[r2SCAN] alpha-Ge (remark: without LO-TO splitting): highest-frequency Γ mode without LO–TO splitting = 297 cm-1; vs experimental value: highest zone-centre phonon 301 cm⁻¹ (Raman spectroscopy)